Simulation summary

Compound  Theory  Result  measured
CsCl-type cesium bromide  an optimally tuned hybrid with spin-orbit coupling  theoretical band gap Eg 7.41 eV  band gap 7.3 eV
NH-bridged dimer H3CO–Si(NH)–NH–Si–OCH3 subjected to −1% strain  VASP (PBE, initial state)  O 1s core-level shift 0.25 eV; right-atom Si 2p core level shift 0.80 eV  -